DFT results

Formula & Space group & System & Theory & Result & expt. \\
\hline
Y5HfZn6 & Immm & - & r2SCAN meta-GGA & a-axis length 4.972 Å; lattice constant b 6.981 Å; c-axis lattice parameter 14.95 Å; density 6.499 g/cm³; mean distance to the closest neighbouring atom 2.940 Å & - \\
LaMn2Si2N & Cmmm & +1% uniaxial strain along [100] & DFT (PBEsol) & a-axis length 5.638 Å; lattice constant b 5.581 Å; c-axis lattice parameter 5.316 Å; density 6.332 g/cm³; mean distance to the closest neighbouring atom 2.242 Å; shortest N nearest-neighbour distance 1.983 Å & - \\
VHfTaSe6 & R3 & - & rev-vdW-DF2 & a-axis length 6.151 Å; c-axis lattice parameter 18.44 Å; density 7.293 g/cm³; mean distance to the closest neighbouring atom 2.570 Å & - \\
Cr1 Li1 Se2 & P-3m1, No. 164 & - & DFT (PBEsol) & a-axis length 3.650 Å; c-axis lattice parameter 6.139 Å; density 5.083 g/cm³; mean distance to the closest neighbouring atom 2.564 Å & a = 3.654, c = 6.289 Å (300 K, neutron powder diffraction) \\
Cs2 F6 Si1 & Fm-3m, No. 225 & -1% (111) biaxial strain & HSE06 hybrid DFT & a-axis length 8.978 Å; density 3.745 g/cm³; mean distance to the closest neighbouring atom 2.032 Å; shortest Si nearest-neighbour distance 1.697 Å; largest Si–ligand distance in the first coordination shell 1.697 Å; ε_⊥ (normal to the (111) plane) 0.980 % & unstrained Cs2 F6 Si1 (K2PtCl6 type (J1_1), Fm-3m): a = 8.89 Å \\
Al2 Co1 Cu6 Ru3 & Cm, No. 8 & uniaxially strained by +4.5% along [010] & DFT (PBEsol) & a-axis length 13.48 Å; lattice constant b 4.146 Å; c-axis lattice parameter 5.857 Å; density 8.959 g/cm³; mean distance to the closest neighbouring atom 2.453 Å; shortest Cu nearest-neighbour distance 2.404 Å & - \\
C14H8Hg2I4S6 & P-1, No. 2 & +0.75% (001) biaxial strain & HSE06+D3 & a-axis length 8.187 Å; lattice constant b 8.412 Å; c-axis lattice parameter 10.48 Å; density 3.262 g/cm³; mean distance to the closest neighbouring atom 1.533 Å; shortest Hg nearest-neighbour distance 2.539 Å & C14H8Hg2I4S6 (P-1): a = 7.863, b = 8.193, c = 10.465 Å (single crystal, 100 K, single-crystal X-ray diffraction, on the paper's own axes) \\
Au2 Cu2 Ni5 & Immm, No. 71 & - & DFT (PBEsol) & a-axis length 3.602 Å; lattice constant b 7.729 Å; c-axis lattice parameter 7.819 Å; density 12.43 g/cm³; mean distance to the closest neighbouring atom 2.485 Å; shortest Ni nearest-neighbour distance 2.461 Å & - \\
Cd1 S1 Sn1 Te1 & Cm, No. 8 & under an applied pressure of 3 GPa & DFT (PBEsol) & a-axis length 13.97 Å; lattice constant b 8.187 Å; c-axis lattice parameter 8.105 Å; density 6.790 g/cm³; mean distance to the closest neighbouring atom 2.794 Å; shortest S nearest-neighbour distance 2.676 Å & - \\
Pd3Cu2In2 & R-3m & -1% biaxial strain in the (0001) plane & r2SCAN meta-GGA & a-axis length 4.429 Å; c-axis lattice parameter 19.24 Å; density 10.30 g/cm³; mean distance to the closest neighbouring atom 2.610 Å; shortest In nearest-neighbour distance 2.609 Å; largest In–ligand distance in the first coordination shell 3.292 Å & - \\
In1 Ni1 Pd1 Sn1 & P4mm, No. 99 & - & r2SCAN meta-GGA & a-axis length 3.601 Å; c-axis lattice parameter 5.457 Å; density 9.354 g/cm³; mean distance to the closest neighbouring atom 2.645 Å; shortest Pd nearest-neighbour distance 2.613 Å; largest Pd–ligand distance in the first coordination shell 3.061 Å & - \\
C3N & Cmmm & - & r2SCAN+rVV10 & a-axis length 4.255 Å; lattice constant b 7.367 Å; c-axis lattice parameter 6.253 Å; density 1.696 g/cm³; mean distance to the closest neighbouring atom 1.340 Å & - \\
F2 O6 P2 Te1 & P-3, No. 147 & +2% (0001) biaxial strain & HSE06+D3 & a-axis length 5.317 Å; density 3.314 g/cm³; mean distance to the closest neighbouring atom 1.574 Å; shortest O nearest-neighbour distance 1.512 Å; largest O–ligand distance in the first coordination shell 1.512 Å; ε_⊥ (normal to the (0001) plane) -2.781 % & - \\
As4 Co1 Rh3 S4 & R3, No. 146 & - & HSE06 hybrid DFT & a-axis length 8.081 Å; c-axis lattice parameter 9.904 Å; density 7.075 g/cm³; mean distance to the closest neighbouring atom 2.303 Å & - \\
O8 Sr1 Ti1 V2 & P-3m1, No. 164 & +3.6% (11-20) biaxial strain & HSE06 hybrid DFT & a-axis length 5.604 Å; c-axis lattice parameter 6.971 Å; density 3.302 g/cm³; mean distance to the closest neighbouring atom 1.793 Å; shortest V nearest-neighbour distance 1.629 Å; largest V–ligand distance in the first coordination shell 1.745 Å & - \\
Mo1 Re1 S4 & P-6m2, No. 187 & under an applied pressure of 1 GPa & r2SCAN+rVV10 & a-axis length 3.192 Å; c-axis lattice parameter 12.04 Å; density 6.416 g/cm³; mean distance to the closest neighbouring atom 2.398 Å; shortest S nearest-neighbour distance 2.387 Å; largest S–ligand distance in the first coordination shell 2.408 Å & - \\
B1 In3 N2 P2 & P3m1, No. 156 & - & r2SCAN meta-GGA & a-axis length 3.591 Å; c-axis lattice parameter 12.22 Å; density 5.415 g/cm³; mean distance to the closest neighbouring atom 2.047 Å; shortest In nearest-neighbour distance 2.130 Å; largest In–ligand distance in the first coordination shell 2.204 Å & - \\
Al4 Cu2 Rh1 & Cmmm, No. 65 & +1% (001) biaxial strain & r2SCAN meta-GGA & a-axis length 6.139 Å; lattice constant b 8.174 Å; c-axis lattice parameter 4.021 Å; density 5.561 g/cm³; mean distance to the closest neighbouring atom 2.540 Å; shortest Cu nearest-neighbour distance 2.531 Å & - \\
S4 Se2 Ta2 W1 & P-6m2, No. 187 & - & r2SCAN+D3(BJ) & a-axis length 3.314 Å; c-axis lattice parameter 19.21 Å; density 7.559 g/cm³; mean distance to the closest neighbouring atom 2.487 Å; shortest Ta nearest-neighbour distance 2.462 Å; largest Ta–ligand distance in the first coordination shell 2.467 Å & - \\
Ge3 Te4 & R-3m, No. 166 & under an applied pressure of 4 GPa & r2SCAN+rVV10 & a-axis length 3.921 Å; c-axis lattice parameter 39.86 Å; density 6.835 g/cm³; mean distance to the closest neighbouring atom 2.783 Å; shortest Ge nearest-neighbour distance 2.741 Å; largest Ge–ligand distance in the first coordination shell 2.984 Å & - \\
T′-La2CuO4 & I4/mmm & - & r2SCAN meta-GGA & a-axis length 3.992 Å; c-axis lattice parameter 12.60 Å; density 6.706 g/cm³; mean distance to the closest neighbouring atom 2.210 Å; shortest O nearest-neighbour distance 1.996 Å; largest O–ligand distance in the first coordination shell 2.371 Å & a = 3.814, c = 13.15 Å (tetragonal, tetragonal approximation of orthorhombic structure); La2CuO4 (Cmce): density = 7.03 g/cm³ (single crystal, annealed in N2) \\
Se3 Te1 Ti1 Zr1 & Cm, No. 8 & under an applied pressure of 1.5 GPa & r2SCAN+rVV10 & a-axis length 13.81 Å; lattice constant b 3.697 Å; c-axis lattice parameter 6.416 Å; density 5.737 g/cm³; mean distance to the closest neighbouring atom 2.615 Å; shortest Se nearest-neighbour distance 2.549 Å & - \\
Ga4 Sc1 Ta2 & I4/mmm, No. 139 & -1.5% (001) biaxial strain & r2SCAN meta-GGA & a-axis length 6.501 Å; c-axis lattice parameter 5.543 Å; density 9.722 g/cm³; mean distance to the closest neighbouring atom 2.647 Å; shortest Ga nearest-neighbour distance 2.575 Å; largest Ga–ligand distance in the first coordination shell 2.931 Å & - \\
Ni1 Pt2 Si3 Ti3 & P3m1, No. 156 & - & r2SCAN meta-GGA & a-axis length 4.079 Å; c-axis lattice parameter 10.00 Å; density 7.798 g/cm³; mean distance to the closest neighbouring atom 2.459 Å; shortest Ni nearest-neighbour distance 2.379 Å; largest Ni–ligand distance in the first coordination shell 2.474 Å & - \\